First-principles data

In7GaP4As4 [Pmm2], neutral P-on-As antisite (next to 4 In), 32-atom cell, from the pure elements; MACE-MPA-0+D3(BJ) (machine-learned potential); defect formation enthalpy ΔH_f -0.02 eV
GaInNAs [Pmm2, no. 25], neutral Va_N, 32 atoms/cell; DFT (PBEsol); mean density of states in a window of roughly ±0.4 eV centred on E_F 0.176 states/eV per atom
Ga5PtRh4 [P4/mmm, no. 123], (101) face, film thickness 8.6 Å; r²SCAN+SOC; work function 4.07 eV
Zn3Be2S3Se2 [R3m, no. 160], neutral Va_Zn (next to 3 S and 1 Se), 70 atoms/cell; BEEF-vdW (remark: doubtful: the moment doesn't fit the electron count, so bands are partly filled on this k-mesh); total spin moment m_s of the cell 1.001 Bohr magnetons; maximum spin magnetic moment on a single atom 0.079 Bohr magnetons
MnAg2F6 [C2/m, no. 12]; WC+U; maximum spin magnetic moment on a single atom 2.774 Bohr magnetons
Cu3CaSi4O12 [Im-3, no. 204]; r2SCAN meta-GGA (remark: doubtful); average electron effective mass 7.84 mₑ
BiSBr [P2_1/m, no. 11], neutral Li_i, pure-element reservoirs, 24-atom supercell; r²SCAN+D4; defect formation enthalpy ΔH_f -1.18 eV
α-Co [P6_3/mmc, no. 194], Sn_Co, 1/36 substitution; DFT (PBEsol); mean density of states in a window of roughly ±0.4 eV centred on E_F 0.986 states/eV per atom; spin polarization near the Fermi level -45.54 %; maximum spin magnetic moment on a single atom 1.667 Bohr magnetons
NiTi3 [Imm2, no. 44], Pt_Ni, 1/9 substitution; r2SCAN meta-GGA; mean density of states in a window of roughly ±0.4 eV centred on E_F 1.097 states/eV per atom
InAuHf [I4/mmm, no. 139], neutral Va_In, 30 atoms/cell; DFT (PBEsol); mean density of states in a window of roughly ±0.4 eV centred on E_F 0.441 states/eV per atom
NiCo3V2Si6 [R3m, no. 160], neutral vanadium antisite on the Si site (site 6 of 6), pure-element reservoirs, 36-atom supercell; BEEF-vdW (remark: doubtful: it includes the strain energy of another functional's geometry); defect formation enthalpy ΔH_f 1.92 eV
NiScGe [Pnma, no. 62], (010) face, film thickness 4.0 Å; r2SCAN meta-GGA; surface energy γ 1.78 J/m2
BaSrIn [F-43m], (110) surface, 14.4 Å film; HSE06 hybrid DFT; work function 2.68 eV
L10 PtCo [P4/mmm, no. 123]; DFT (PBEsol); mean density of states in a window of roughly ±0.4 eV centred on E_F 1.186 states/eV per atom; spin polarization near the Fermi level -53.34 %; maximum spin magnetic moment on a single atom 1.809 Bohr magnetons; mixing energy relative to Co and Pt in the Fm-3m structure -86.04 meV atom⁻¹ [lab value: ordered moment 1.7 μB (for Co, on a powder)]
Fe2YGe2 [I4/mmm, no. 139]; DFT (PBEsol); a-axis length 3.945 angstrom; length of lattice vector c 9.941 angstrom; density 7.424 g/cc; mean nearest-neighbor separation 2.461 angstrom; shortest nearest-neighbor distance 2.308 angstrom [lab value: a = 3.968, c = 10.463 Å (ThCr2Si2-type tetragonal, X-ray powder diffraction refinement)]
BiCa2O4 [Fd-3m, no. 227], neutral Va_Ca, 56 atoms/cell; HSE06 hybrid DFT; mean density of states in a window of roughly ±0.4 eV centred on E_F 0.234 states/eV per atom
Ni2Pd2Pt4Fe11Mn [I4mm, no. 107]; r2SCAN meta-GGA; atomic volume 13.1 Å³ per atom
Ti2TaO6 [P4_2/mnm, no. 136], (001) face, film thickness 13.4 Å; HSE06 hybrid DFT; mean density of states in a window of roughly ±0.2 eV centred on E_F 0.099 states/eV per atom; spin polarization near the Fermi level 98.80 %; maximum spin magnetic moment on a single atom 0.570 Bohr magnetons
BiYLa [P4/nmm, no. 129]; r²SCAN+D3(BJ); mean density of states in a window of roughly ±0.4 eV centred on E_F 0.884 states/eV per atom
Al2LaBaGe2 [P-3m1, no. 164], Ni_Al, 1/8 substitution; DFT-LDA; mean density of states in a window of roughly ±0.4 eV centred on E_F 0.500 states/eV per atom
Al4Cu2Co [Cm, no. 8], (010) face, film thickness 4.1 Å; PBEsol+DMFT; calculated electronic band gap 0.00 eV
MoPt [P4/mmm], (101) surface, 4.5 Å film; BEEF-vdW (remark: doubtful); mean density of states in a window of roughly ±0.2 eV centred on E_F 1.268 states/eV per atom
ScOBr [Pmmn, no. 59], two-dimensional (2D) nanosheet, 3-layer-thick film; r²SCAN+D3(BJ)-ATM; hole effective mass (harmonic mean over directions) 1.136 mₑ
Zr2FeAgF11 [C2/m, no. 12], Sc_Zr, 1/4 substitution; r2SCAN meta-GGA; a-axis length 9.077 angstrom; cell length b 6.871 angstrom; length of lattice vector c 7.613 angstrom; avg. dopant–NN distance (7 neighbors) 2.088 angstrom; relative change in volume per atom -4.215 %
Zn3SeTe2 [Cc, no. 9], (010) face, film thickness 6.3 Å; HISS+SOC; calculated electronic band gap 2.61 eV
epsilon-InSe [P-6m2, no. 187], P_Se (site 1 of 2), 1/16 substitution; rev-vdW-DF2 (remark: doubtful); ΔE_sub 1.49 eV
SrHOBr [P6_3mc, no. 186], Cl_O, 1/8 substitution; DFT (PBEsol) (remark: doubtful: differences from other cells or methods may come from unequal k-meshes, smearings or other settings); maximum spin magnetic moment on a single atom 0.650 Bohr magnetons
Ag2Au10La [P-1, no. 2], Cd_Au (site 5 of 6), 1/20 substitution; r2SCAN meta-GGA; ΔE_sub -0.32 eV
bcc Nb, Cr_Nb, 1/32 substitution; r2SCAN meta-GGA; ΔE_sub 0.70 eV
Zn3Cd3S4Se2 [P1, no. 1], neutral Se_i, 36 atoms/cell; r2SCAN meta-GGA; calculated largest energy gap near the Fermi level 1.426 eV; calculated energy gap between occupied and unoccupied states 1.426 eV
InSbSe3 [Pnma, no. 62], (100) face, film thickness 5.0 Å; DFT (PBEsol); surface energy γ 0.22 J/m2
cubic pyrochlore Nb2Ca2O7, Sn_Nb, 1/8 substitution; r2SCAN meta-GGA; ΔE_sub 5.16 eV